SiGe (P63/mmc), +2.4% uniaxial strain along [11-20], other dimensions held; Tersoff (force field) (remark: without LO-TO splitting); highest zone-center phonon frequency: 492 cm⁻¹ [expt.: Si0.5Ge0.5 (diamond-type random alloy, Fd-3m): highest zone-centre phonon = 490 cm⁻¹ (film, 300 K, Raman scattering)]
Co7Mo3Nb3 (R3m, rhombohedral), uniaxial strain ε = -1% along [0001]; DFT (LDA); density of states within about 0.4 eV of the Fermi level: 1.164 states/eV per atom; energy relative to the unstrained cell: 1.835 meV/atom; uniaxial stress, positive in tension: -4.489 GPa
In2Sc2YN5 (R-3m, rhombohedral); RPBE (remark: doubtful: it includes the strain energy of another functional's geometry); formation energy: -0.76 eV per atom
InTeI (P21/c, monoclinic); PBE+D3(BJ); mean electron effective mass: 1.07 electron masses
LaScB2S6 (R-3); DFT (r2SCAN); mean electron effective mass: 1.06 electron masses
Mo3TaS8 (P-6m2, hexagonal), under biaxial strain of +4.5% in the (0001) plane; vdW-DF-cx; volume: 19.3 Å³ per atom
GaBNP (P3m1, trigonal); DFT (PBE); lowest optical phonon at the zone centre (negative if imaginary): 158.1 cm⁻¹
Sm2AuAgSb4 (P-4m2); PET-OMat-S (machine-learned potential) (remark: not the ground state); bulk modulus: 66 GPa
NiPd5Te6 (P-3m1, trigonal), uniaxial strain ε = -1.5% along [0001]; PET-OMat-S (machine-learned potential); volume: 21.3 Å³ per atom
ThPt2Si2 (I4/mmm), on the lattice of ThNi2Si2; PET-OMat-S (machine-learned potential) (remark: without LO-TO splitting); highest zone-center phonon frequency: 555 cm⁻¹
TiZrSrBaO6 (Pmm2, orthorhombic), uniaxial strain ε = -1.6% along [001]; DFT (PBEsol); longest distance from O to its first shell of neighbours: 2.069 Å; mean transverse strain: 0.436 %
InAlHgO2Se2 (C2, monoclinic); SevenNet-l3i5 (machine-learned potential) (remark: without LO-TO splitting); highest zone-center phonon frequency: 735 cm⁻¹